With PET-MAD-S 1.6 (machine-learned potential), we obtain for Cs2PoI6 (I4/m) a volume of 47 Å³/atom. When Cs2PoI6 (Fm-3m) is measured, the volume is 45.52 Å³/atom (diffraction). With r2SCAN meta-GGA, we obtain for CsRb2InCl4 (P2/m) a highest zone-centre vibration of the computed cell of 150.3 cm⁻¹. With HSE06 hybrid DFT, we obtain for niobium monoxide (Pm-3m) (at 10 GPa) a computed band gap of 0.0 eV. When NbO (NaCl type, Pm-3m) at ambient pressure is measured, the band gap is 0 eV (a metal, no gap). With r2SCAN meta-GGA, we obtain for PdSnIn2 (Cmmm) (remark: without LO-TO splitting) a highest zone-center phonon frequency of 215 cm-1.